DFT results

Task: estimate the r2SCAN+rVV10+SOC result for TaHfS3Se (P3m1) (on the lattice of VHfS3Se).
Answer: calculated bandgap 0.00 eV

Q: What does DFT (PBEsol) give for Ta2O5 (Cmmm) (+1% biaxial strain in the (001) plane) (remark: doubtful)?
A: The average κL at 300 K is 12.88 W/(m·K) and the orientation-averaged phonon thermal conductivity at 300 K for isotopically pure material is 12.88 W/(m·K).
In experiments on Ta2O5 (phase not stated), the thermal conductivity is 0.12 W/(m K) (cross-plane, 0.5-2.0 um sputtered film on silicon).

Q: What does r2SCAN meta-GGA give for PbPt2Sc (Fm-3m) (remark: without LO-TO splitting)?
A: The maximum zone-center phonon frequency (no LO-TO splitting) is 172 cm-1.

Q: What does AM05 give for AsSbSr2Zn (Cmc21) (remark: doubtful: it includes the strain energy of another functional's geometry)?
A: The formation energy per atom is -0.86 eV atom⁻¹.

Task: estimate the WC result for L12 Co3Ti (Pm-3m) (+1.5% biaxial strain in the (001) plane).
Answer: DOS near EF (about ±0.2 eV) 1.131 states/eV per atom, average band velocity magnitude at EF 2.358 10⁵ m/s, spin polarization near the Fermi level -78.84 % and highest spin magnetic moment among all atomic sites 1.219 μB

Q: What does r2SCAN meta-GGA give for Ge3Pt2Zr (Pm)?
A: The V/N is 19.2 Å³/atom.

Q: What does DFT (PBEsol) give for YCu3Ge (P4mm)?
A: The lowest optical phonon frequency at Γ (imaginary shown as negative) is 80.89 cm-1, the ρab (phonon-limited, 300 K) is 20.57 μΩ cm, the ρph(300 K) along c is 15.71 μΩ cm, the electron-phonon coupling constant λ is 0.479 and the average distance an electron travels between collisions at 300 K is 6.020 nm.

Task: estimate the DFT (PBEsol) result for Al2LaPt5 (I4/mmm).
Answer: DOS near EF (about ±0.2 eV) 0.277 states/eV per atom, modulus of rigidity (Hill average) 51.33 GPa, polycrystalline Young's modulus (Hill) 140.3 GPa, elastic tensor component C11 247.8 GPa, elastic tensor component C12 138.0 GPa and elastic tensor component C13 145.7 GPa

Task: estimate the r2SCAN meta-GGA result for NaO4Se (P-1).
Answer: calculated direct band gap 3.992 eV

Task: estimate the MS0 result for Ru5Ta (P-62m).
Answer: V/N 14.1 Å³/atom

Q: What does HSE03 give for NiPd2Ta (P4/mmm)?
A: The DOS near EF (about ±0.2 eV) is 0.699 states/eV per atom, the spin polarization near the Fermi level is 81.35 % and the highest spin magnetic moment among all atomic sites is 0.470 μB.

Q: What does rev-vdW-DF2 give for CsSnTe3 (P-1) (remark: doubtful: it includes the strain energy of another functional's geometry)?
A: The formation energy per atom is -0.47 eV atom⁻¹.

Q: What does PET-OMat-S (machine-learned potential) give for ordered Ba0.5Sr0.5Ag2 (Immm) (on the lattice of BaSrCu4) (remark: without LO-TO splitting)?
A: The maximum zone-center phonon frequency (no LO-TO splitting) is 247 cm-1.

Q: What does DFT (PBEsol) give for F6LiNaPd (P312)?
A: The elastic tensor component C33 is 38.76 GPa, the elastic tensor component C44 is 17.00 GPa, the νH is 0.280, the longitudinal sound speed in the polycrystalline material is 3.884 km/s, the S-wave velocity of the polycrystalline material is 2.147 km/s and the Debye characteristic temperature from elastic data is 304.7 K.

Q: What does DFT-LDA give for P (R-3m) (at 6 GPa)?
A: The lowest optical phonon frequency at Γ (imaginary shown as negative) is 103.2 cm-1.

Q: What does r2SCAN meta-GGA give for AlCu2Si (Fm-3m)?
A: The density is 5.827 g/cm^3, the average nearest-neighbor distance is 2.564 angstrom, the lattice constant a is 5.922 angstrom and the ⟨d⟩ from the Cu site to its 8 NNs is 2.564 angstrom.

Task: estimate the PET-OMat-S (machine-learned potential) result for InPSr (P3m1).
Answer: V/N 29.0 Å³/atom

Q: What does SevenNet-0 (machine-learned potential) give for GeMg2Pt4Zr (P4/mmm)?
A: The formation energy per atom is -0.81 eV atom⁻¹.

Task: estimate the vdW-DF-cx result for Ru2Ir (P63/mmc).
Answer: V/N 13.7 Å³/atom

Q: What does HSE06 hybrid DFT give for ZrNbRu2 (P4/mmm)?
A: The formation energy per atom is -0.59 eV atom⁻¹.

Task: estimate the HSE03 result for Ag3Ti (P63/mmc) (+1% biaxial strain in the (0001) plane) (remark: doubtful).
Answer: V/N 18.0 Å³/atom

Q: What does BLYP give for LaPbSbO6 (P312)?
A: The me* is 0.51 m_0.

Q: What does DFT (PBEsol) give for ordered Hf1.5Ti2.5In (C2)?
A: The B0 is 112 GPa.

Task: estimate the HSE06 hybrid DFT result for Sr2ZnGa3Al4 (P-4m2).
Answer: calculated bandgap 0.00 eV

Q: What does HISS+SOC give for Al3Co2Rh (Cmmm)?
A: The V/N is 11.6 Å³/atom.

Task: estimate the HSE06 hybrid DFT result for GaAs (P42/mnm) (+1.2% biaxial strain in the (001) plane).
Answer: lowest optical phonon frequency at Γ (imaginary shown as negative) 32.47 cm-1

Task: estimate the HSE06 hybrid DFT result for MoRh2Zn (P4/mmm).
Answer: calculated bandgap 0.00 eV

Q: What does DFT-LDA give for CaMgSe2 (R-3m)?
A: The me* is 0.43 m_0.

Q: What does r2SCAN+D3(BJ) give for chalcopyrite As2MgSi (+3% biaxial strain in the (001) plane, other dimensions held)?
A: The calculated direct band gap is 1.470 eV.
Experimentally, unstrained As2MgSi (I-42d) has a band gap of 1.83 eV.

Q: What does r2SCAN meta-GGA give for ordered Mg0.4Cd0.6S0.8Se0.2 (Imm2) (+1.5% biaxial strain in the (001) plane, other dimensions held)?
A: The lowest optical phonon frequency at Γ (imaginary shown as negative) is 42.85 cm-1, the relative permittivity εr (electronic contribution, averaged over directions) is 4.844 and the zero-frequency electronic refractive index (directional average) is 2.201.

Q: What does LAK give for AsIn2N (P4/mmm)?
A: The DOS near EF (about ±0.4 eV) is 0.437 states/eV per atom.

Q: What does r2SCAN+rVV10 give for AlB3N4 (Cm) (+0.8% uniaxial strain along [100])?
A: The longest B–neighbour distance in the first coordination sphere is 1.475 angstrom and the avg. transverse strain εT is -0.044 %.